Computed values

Task: estimate the DFT-PBEsol result for the Ge<sub>2</sub>PdPt(100) surface (Pmn2<sub>1</sub>) (film 9.1 angstroms in thickness).
Answer: work function φ 4.80 eV

Q: What does PBE+D3(BJ) give for a sheet of SbGaSe2Te (R3m) (3 layers) (remark: doubtful)?
A: The work function φ is 4.15 eV.

Q: What does DFT-PBE give for a slab model of the (101) surface of CuNi (thickness ≈ 8 Å, indexed as {111} in the underlying cubic cell, Ru substituted for the outermost Cu)?
A: The work function φ is 5.40 eV.

Task: estimate the DFT (LDA) result for the CrLiRu<sub>2</sub>(110) surface (Fm-3m) (film 4.1 angstroms in thickness) (remark: doubtful).
Answer: work function φ 4.48 eV

Q: What does r²SCAN+rVV10 give for a slab model of the (001) surface of SbTh (around 13 Å in thickness)?
A: The work function φ is 3.70 eV.

Task: estimate the DFT (LDA) result for an isolated sheet of STeW (P6<sub>3</sub>mc) (3-layer-thick film) (remark: doubtful).
Answer: work function φ 3.38 eV

Q: What does DFT-PBEsol give for the Ru<sub>2</sub>TaTi(110) surface (P4/mmm) (film 8.7 angstroms in thickness)?
A: The work function φ is 4.63 eV.

Task: estimate the DFT-PBEsol result for a slab model of the (10-10) surface of CuSn (≈11 Å thick, Sn → Pt substitution at the outermost Sn sites).
Answer: work function φ 4.17 eV

Q: What does DFT-PBEsol give for the (001) surface of C54 TiGe2 (Fddd) (8.7 Å film)?
A: The work function φ is 4.10 eV.

Task: estimate the hybrid DFT (HSE06) result for a slab model of the (001) surface of PbTe (≈10 Å thick, Pb → Cd substitution at the outermost Pb sites) (remark: doubtful: this k-mesh is coarse for a metal).
Answer: work function φ 5.62 eV

Task: estimate the DFT-PBE result for the BaMn<sub>2</sub>P<sub>2</sub>(101) surface (I4/mmm) (film 3.6 angstroms in thickness).
Answer: work function φ 3.83 eV

Task: estimate the DFT-PBE result for the (111) surface of Pt (Fm-3m) (9.2 Å film).
Answer: work function φ 5.67 eV
In the lab, it shows a work function of 5.79 eV (single crystal, (111) face).

Task: estimate the DFT-PBE result for the ordered Zr<sub>0.5</sub>Ti<sub>0.5</sub>Si<sub>2</sub>(110) surface (F222) (film 8.6 angstroms in thickness).
Answer: work function φ 3.98 eV

Task: estimate the SCAN result for the (100) surface of PtPdGeSi (Pmn21) (5.4 Å film).
Answer: work function φ 4.79 eV

Q: What does DFT (r2SCAN) give for In substituting for Ta in a sheet of TaS2 (25% In) (remark: doubtful: differences from other cells or methods may come from unequal k-meshes, smearings or other settings)?
A: The work function φ is 5.33 eV.

Q: What does RPBE give for Pb<sub>Bi</sub> in a sheet of BiSbTe<sub>3</sub> (1 out of 4)?
A: The work function φ is 4.98 eV.

Task: estimate the DFT (r2SCAN) result for a slab model of the (001) surface of MnTe<sub>2</sub> (≈8 Å thick, Mn → Ti substitution at the outermost Mn sites).
Answer: work function φ 5.03 eV

Task: estimate the vdW-DF-C09 result for an isolated sheet of CdI2-type Te<sub>2</sub>Ti (1 ML).
Answer: work function φ 4.91 eV
As measured, Te2Ti (1T-CdI2 type, P-3m1) has a work function of 5.5 eV ((001) face, very-low-energy electron diffraction).

Task: estimate the rSCAN result for the face-centered cubic Rh(111) surface (film 10.9 angstroms in thickness).
Answer: work function φ 5.23 eV
When it is measured, the work function is 5.4 eV (fcc, (111) face).

Task: estimate the DFT (LDA) result for the ordered RhSi<sub>0.5</sub>Ge<sub>0.5</sub>(010) surface (Pmc2<sub>1</sub>) (film 19.3 angstroms in thickness).
Answer: work function φ 4.89 eV

Task: estimate the DFT (LDA) result for a slab model of the (001) surface of HfNi (≈8 Å thick, Hf → Ti substitution at the outermost Hf sites).
Answer: work function φ 4.39 eV

Q: What does DFT-PBE give for the (010) surface of TiTaAl6 (C2/m) (7.6 Å film)?
A: The work function φ is 4.08 eV.

Task: estimate the DFT-PBEsol result for the CHf<sub>3</sub>N<sub>2</sub>(10-10) surface (P-3m1) (film 8.4 angstroms in thickness).
Answer: work function φ 4.13 eV

Q: What does DFT-PBE give for the Bi<sub>2</sub>In<sub>2</sub>Ni<sub>3</sub>(110) surface (C2/m) (film 11.9 angstroms in thickness)?
A: The work function φ is 4.14 eV.

Q: What does DFT-PBE give for a slab model of the (100) surface of ordered Hf<sub>0.5</sub>Zr<sub>0.5</sub>Si (thickness ≈ 11 Å, indices referred to the ordered cell)?
A: The work function φ is 3.62 eV.

Task: estimate the DFT-PBE result for the SiTi(100) surface (Cmmm) (film 10.9 angstroms in thickness).
Answer: work function φ 3.87 eV

Task: estimate the DFT-PBE result for the AuGaLi<sub>4</sub>Mg<sub>2</sub>(11-20) surface (R3m) (film 9.2 angstroms in thickness).
Answer: work function φ 3.62 eV

Q: What does RPBE give for the FeMn<sub>2</sub>Sn(100) surface (Ama2) (film 6.3 angstroms in thickness)?
A: The work function φ is 4.02 eV.

Q: What does DFT (r2SCAN) give for the CoMo<sub>2</sub>S<sub>4</sub>(001) surface (C2/m) (film 10.8 angstroms in thickness)?
A: The work function φ is 5.26 eV.

Task: estimate the r²SCAN+SOC result for the Si<sub>4</sub>TaW(010) surface (Cmmm) (film 8.0 angstroms in thickness).
Answer: work function φ 4.33 eV

Task: estimate the DFT-PBEsol result for the ordered NbAs<sub>0.5</sub>P<sub>0.5</sub>(010) surface (Imm2) (film 6.8 angstroms in thickness).
Answer: work function φ 4.67 eV

Task: estimate the DFT-PBEsol result for the Co<sub>2</sub>Pd(110) surface (I4/mmm) (film 9.2 angstroms in thickness).
Answer: work function φ 4.91 eV